Simulation summary

crystal & symmetry & case & method & remark & result & measured \\
\hline
rock-salt CaS & Fm-3m & - & r2SCAN0 & without LO-TO splitting & highest zone-center phonon frequency 232 cm⁻¹ & highest zone-centre phonon 232 cm⁻¹ (infrared spectroscopy) \\
paraelectric antimony sulfide iodide & - & geometry from r2SCAN plus rVV10 nonlocal correlation & r2SCAN with spin-orbit coupling, by independent particles and with the shift to HSE06's gap, at 589 nm & - & refractive index 3.87; birefringence 1.27 & SbSI (phase not stated): refractive index 3.2 (single crystal, middle principal value, typical value) \\
jamesonite (Pb$_{4}$FeSb$_{6}$S$_{14}$) & - & - & BLYP & it relaxed far from the starting structure & volume 29 Å³ per atom & volume 23.81 Å³/atom (diffraction) \\
orthorhombic samarium orthoaluminate & - & - & PBE & - & elastic constant C33 362 GPa; elastic constant C44 133 GPa; elastic constant C66 141 GPa & - \\